Calculated properties

* ZnSiN2 (zinc silicon nitride) (space group #160), (11-20) facet, 7.7 Å film: PET-OMAD-S (machine-learned potential) surface energy 1.21 J/m2
* PtNiGe2 (space group #26), (010) facet, 6.0 Å film: PBE (remark: doubtful: it includes the strain energy of another functional's geometry) surface energy 1.56 J/m2
* AgAl3 (space group P4/mmm), neutral C interstitial, under -1% of biaxial strain in the (001) plane, 32-atom cell, Ag-rich: RPBE (remark: doubtful: it includes the strain energy of another functional's geometry) formation energy 1.64 eV
* Hf2SnS6, neutral Hf vacancy in a sheet, 27-atom cell: PBEsol (remark: doubtful) ionization potential 6.45 eV
* TiGeSi (space group #15), (010) facet, 8.4 Å film: PBE density of states within about 0.2 eV of the Fermi level 0.577 states/eV per atom
* Ti3AlC2 (titanium aluminium carbide 312) (space group #194), zirconium substituting for titanium (3-fold site), 1 in 24: r2SCAN density of states within about 0.4 eV of the Fermi level 0.297 states/eV per atom
* SnSi3CGe3 (space group #8), (010) facet, 11.4 Å film: vdW-DF work function 4.22 eV
* C49 hafnium disilicide (space group #63): r2SCAN lattice constant a 3.655 Å, lattice constant b 14.60 Å, lattice constant c 3.639 Å [lab value: a = 3.672, b = 14.57, c = 3.641 Å (diffraction, on the paper's own axes)]
* Al2AsP (space group #123): GFN1-xTB (tight binding) shear modulus (Hill average) 40.09 GPa, Young's modulus (Hill average) 104.8 GPa, energy of mixing from AlAs and AlP in the Fm-3m structure -42.95 meV/atom, Poisson's ratio (Hill average) 0.307, longitudinal speed of sound in a polycrystal 6.016 km/s, transverse speed of sound in a polycrystal 3.178 km/s
* Cs2ZrPAs (space group #71), (010) facet, 8.0 Å film: RPBE (remark: doubtful: it includes the strain energy of another functional's geometry) surface energy 0.22 J/m2
* Ca2Cu6P5 (space group I4/mmm), Te substituting for P (site 1 of 3), 20% Te: AM05 density of states within about 0.4 eV of the Fermi level 0.293 states/eV per atom
* In2Al3P3As2 (space group #160): PBEsol electron effective mass 0.35 m_e
* Ta2O5 (tantalum(V) oxide) (space group #65): WC computed band gap 2.16 eV [lab value: Ta2O5 (phase not stated): band gap 4.2 eV (300 K)]
* SrSi2 (space group P4132), (001) surface, 9.7 Å film: r2SCAN surface energy 0.94 J/m2
* IrNi2Cu (space group #47), (110) facet, 8.4 Å film: PW91 work function 5.01 eV
* brookite titania (space group #61): PET-OMat-S+D3(BJ) (machine-learned potential) volume 10.8 Å³/atom [lab value: volume 10.72 Å³/atom (diffraction)]